DFT results

Formula & Symmetry & System & Theory & Bulk modulus B [GPa] & experiment \\
\hline
ScZrAsP & P4/mmm & - & r2SCAN & 117 & - \\
Be$_{3}$ScO$_{3}$(BO$_{3}$) & R3 & - & r2SCAN & 153 & - \\
R-Nb$_{2}$O$_{5}$ & - & - & r²SCAN+rVV10 & 167 & - \\
cubic NaTaO$_{3}$ & - & - & r2SCAN & 213 & - \\
Li$_{10}$Ca$_{2}$O$_{7}$ & P$\bar{3}$m1 & - & r2SCAN & 93 & - \\
ScMo$_{2}$N$_{4}$ & Pnnm & - & r2SCAN & 228 & - \\
Li2EuN2 & #164 & - & r2SCAN & 97 & - \\
cubic CsPbCl$_{3}$ & - & - & r²SCAN+rVV10 & 27 & bulk modulus = 20.5 GPa (cubic perovskite, single crystal, 323 K, adiabatic, Hill average from single-crystal elastic constants, ultrasonic pulse) \\
CrSn2TaO6 & R3 & - & r²SCAN+rVV10 & 40 & - \\
Rh$_{2}$Te & Pnma & - & r2SCAN & 166 & - \\
La2GdNi6 & P-3m1 & - & r2SCAN & 115 & - \\
BaPdP$_{2}$ & Cmcm & - & r2SCAN & 65 & - \\
Na$_{2}$(OH)Br & P2$_{1}$/m & - & PBE & 13 & - \\
Li$_{2}$Mn$_{5}$Al$_{5}$ & P4/mmm & - & r2SCAN & 68 & - \\
Li$_{2}$Si$_{2}$S$_{5}$ & I$\bar{4}$ & - & r2SCAN & 6 & - \\
RuBeP & P4/nmm & - & r2SCAN & 202 & - \\
GdBO$_{3}$ & P2$_{1}$/c & - & r2SCAN & 114 & GdBO3 (monoclinic pseudo-vaterite, C2/c): bulk modulus = 170 GPa (nanostructure, 300 K, synchrotron powder XRD in diamond anvil cell) \\
BaRuSbF & P4/nmm & - & r2SCAN & 65 & - \\
NaTl$_{2}$VO$_{4}$ & P2$_{1}$/m & - & r²SCAN+rVV10 & 37 & - \\
TiTaSb & I4/mmm & - & PBE & 126 & - \\
YAg$_{3}$ & I4/mmm & - & r2SCAN & 84 & - \\
LuFe$_{3}$B$_{2}$ & P6/mmm & NM calculation & r2SCAN & 233 & - \\
Cs$_{2}$CuAcCl$_{6}$ & Fm$\bar{3}$m & - & r²SCAN+rVV10 & 32 & - \\
CaCu5-type GdCu$_{5}$ & - & - & PBE & 106 & - \\
TiCoGe & Pnma & - & r2SCAN & 158 & - \\
Mg7Bi & P-6m2 & - & PBE & 38 & - \\
Cs2Cd3Te4 & Ibam & - & r²SCAN+rVV10 & 20 & - \\
NaVSi2O6 & C2/c & - & r²SCAN+U & 126 & bulk modulus = 114.7 GPa (single crystal, single-crystal XRD in diamond-anvil cell to 11 GPa) \\
TaH$_{2}$ & Fm$\bar{3}$m & - & r2SCAN & 209 & - \\
perovskite BaZrS$_{3}$ & - & - & r²SCAN+rVV10 & 78 & - \\
Ca$_{3}$SbN & Pm$\bar{3}$m & - & r2SCAN & 63 & - \\
NiPdGe & P4/nmm & - & r2SCAN & 177 & - \\